First-principles data

Crystal, Space group, System, Method, Volume [Å³ per atom], expt.
HfPd6Zn, P4/mmm, -, hybrid DFT (HSE06), 15.3, -
Zr3PtCu2Zn3, P-62m, -, DFT (PBEsol), 16.1, -
Ag2In4Ni2BiSb3, C2, -, hybrid DFT (HSE06), 21.9, -
MgHfZnGa, Pmmm, -, r²SCAN+SOC, 17.3, -
InGa3NP2As, Pmm2, -1.5% biaxial strain in the (001) plane, DFT (LDA), 18.7, -
TaNbCu3Ru3, P4mm, -, DFT (PBEsol), 13.8, -
Sc2RhNi, P4/mmm, -, MACE-MPA-0 (machine-learned potential), 16.4, -
BaSi2, P6/mmm, -, MS-B86bl, 25.0, volume = 26.87 Å³/atom (diffraction)
SrMgGe, Pnma, -, DFT (PBEsol), 25.1, -
Rb2ZnBr4, I4/mmm, -, DFT (r2SCAN), 33.6, Rb2ZnBr4 (Pna21): volume = 35.64 Å³/atom (diffraction)
FePt2Ni, P4/mmm, -, EAM (force field), 12.7, -
α-quartz SiO2, P3221, +0.5% uniaxial strain along [0001], DFT (PBEsol), 12.9, unstrained SiO2 (P3121): volume = 12.56 Å³/atom (diffraction)
LaAl, I4/mmm, -, r²SCAN+rVV10, 26.8, -
Ag3NiCu2Sn2, Amm2, -, HISS, 16.4, -
H5NCl2, Imm2, external pressure of 8 GPa, rVV10, 10.7, -
Si5C3SnGe, Cm, -, DFT (r2SCAN), 14.1, -
Ag3AuTeSe, R3, "(0001) biaxial strain, ε = -1.6%", DFT (r2SCAN), 23.5, -
PdSi2, Fm-3m, -, OFR2, 15.9, -
Au2Al2STeSe2, C2, -, MS0, 24.6, -
Mg2LaCu2, I4/mmm, -, PET-OMat-S (machine-learned potential), 21.3, -
CuInSnTe3Se, P1, -, hybrid DFT (HSE06), 31.8, -
MgZn4SSe4, I-4m2, under uniaxial strain of -2% in the [001] direction, DFT (LDA), 22.2, -
Hf4ZrCu, P4/mmm, -, r²SCAN+SOC, 20.6, -
Ti2PdSi2, Immm, -, r²SCAN+SOC, 14.9, -
La2C2SO, Cm, -, DFT (LDA), 19.9, -
ZrNbW2N2, Amm2, -, DFT (PBEsol), 13.3, -
CaNi2Ge2, I4/mmm, -, LAK, 17.0, -
MgAg2SiSe4, I-42m, -, r²SCAN+SOC, 25.2, -
Sc2SnO5, Cmc21, -, MACE-MPA-0 (machine-learned potential), 12.2, -
zinc-blende ZnSe, F-43m, at 1 GPa, DFT (PBEsol), 22.0, ZnSe (F-43m) at ambient pressure: volume = 22.76 Å³/atom (diffraction)
SnSiGe2, R3m, -, rev-vdW-DF2, 25.7, -
Cs2LiInF6, P-3m1, -, r²SCAN+D3(BJ), 18.0, -